Simulation summary

| formula | symmetry | system | experiment | method | remark | result |
|---|---|---|---|---|---|---|
| Ru3Rh2CoAl6 | #71 | - | - | LDA (VWN) | - | density of states within about 0.4 eV of the Fermi level 0.507 states/eV per atom |
| InSb5Te9 | #1 | point defect Sb_i^×, 30-atom cell, chemical potentials of the pure elements | - | optPBE-vdW | doubtful: it includes the strain energy of another functional's geometry | defect formation energy 2.1 eV |
| Rh5Co | #164 | (10-10) surface, 9.2-Å-thick slab | - | DFT (PBEsol) | - | surface energy 2.7 J/m2 |
| stannite-type Cu2HgGeS4 | - | point defect Br_S, 1 out of 16 | - | SG4 | - | calculated gap between filled and empty levels 0.000 eV |
| Sc2Ni6Si | #164 | (0001) surface, 10.6-Å-thick slab | - | HSE06 hybrid DFT | - | calculated band gap 0.0 eV |
| Ta4W | I4/m | (100) surface, 7.3 Å film | - | rVV10 | - | work function 4.3 eV |
| Y2Pt2Sn | P4/mbm | Fe substituting for Pt, 1 in 12 | - | PET-OMat-S (machine-learned potential) | - | substitution energy 2.7 eV |
| CuO | #129 | - | - | rev-vdW-DF2 | - | density of states within about 0.4 eV of the Fermi level 0.499 states/eV per atom |
| CrSnO2 | #194 | - | - | HSE06 hybrid DFT | doubtful | density of states within about 0.4 eV of the Fermi level 0.110 states/eV per atom |
| SnSTe | #11 | - | - | r²SCAN+rVV10 | - | volume 28 Å³/atom |
| Au2AgIn2 | #59 | (010) surface, 9.3-Å-thick slab | - | DFT (PBEsol) | - | mean distance to the nearest neighbour 2.760 Å; distance between the film's outermost nuclei 7.366 Å; shortest distance between two atoms 2.728 Å |
| Rh3In4 | #166 | point defect V_In^× (7-fold site), 28-atom simulation cell | - | r2SCAN meta-GGA | - | mean outward shift of the defect site's first shell of neighbours 0.030 Å; largest shift of a host atom 0.144 Å |
| cubic BaSi2 | - | point defect Ga_Si, 1 out of 16 | - | r²SCAN+D3(BJ) | doubtful | substitution energy -0.2 eV |
| Co2Pt2Ni3 | #166 | point defect Fe_Ni (next to 6 Co and 6 Ni), with 8.33% iron | - | r2SCAN meta-GGA | doubtful: the cell, or its vacuum, may be too small for this result | mean distance from the doped site to its 12 nearest neighbours 2.548 Å |
| Ti3HfCN3 | #221 | point defect N_C^×, 32-atom simulation cell | - | HISS | - | density of states within about 0.4 eV of the Fermi level 0.309 states/eV per atom |
| NaAlSe2 | #12 | - | NaAlSe2 (C2/c): volume 24.88 Å³/atom (diffraction) | PET-MAD-S 1.6 (machine-learned potential) | - | volume 31 Å³/atom |